Computed values

hexagonal TiPo in P63/mmc | HSE06 | volume: 22.8 Å³/atom; vs expt.: volume 22.66 Å³/atom (diffraction)
tetragonal BeO (beryllium oxide) in P42/mnm, +1% (100) biaxial strain | mBEEF | volume: 7.2 Å³/atom; vs expt.: unstrained BeO (P42/mnm): volume 6.97 Å³/atom (diffraction)
orthorhombic V-W compound VW3 in Immm, -2.4% (010) biaxial strain | r2SCAN | volume: 14.9 Å³/atom
trigonal MgCdZn4O6 (magnesium cadmium zinc oxide) in P3 | HSE06 | volume: 12.6 Å³/atom
orthorhombic Fe-Ir-Co compound Fe3Ir3Co8 in Cmmm, uniaxial [010] strain of -1.5% | MACE-MPA-0 (machine-learned potential) | volume: 12.0 Å³/atom
rhombohedral CoPdSi4 (cobalt palladium silicide) in R-3m | PET-OMat-S (machine-learned potential) | volume: 14.4 Å³/atom
triclinic Li2GeTe3 in P1 | MACE-MPA-0 (machine-learned potential) | volume: 29.5 Å³/atom
tetragonal PbCdF4 (lead cadmium fluoride) in P4/mmm, P = 15 GPa | HSE06 | volume: 13.5 Å³/atom
orthorhombic Al2GaInCu4S8 in Amm2 | HSE06 | volume: 19.3 Å³/atom
triclinic GaAl2Zn3Au3Ti3 in P-1 | r2SCAN | volume: 15.6 Å³/atom
tetragonal Ta4C5 (tantalum carbide) in I4/m | SevenNet-l3i5 (machine-learned potential) | volume: 12.2 Å³/atom
cubic NaCdF3 (sodium cadmium fluoride) in Pm-3m | r2SCAN | volume: 16.7 Å³/atom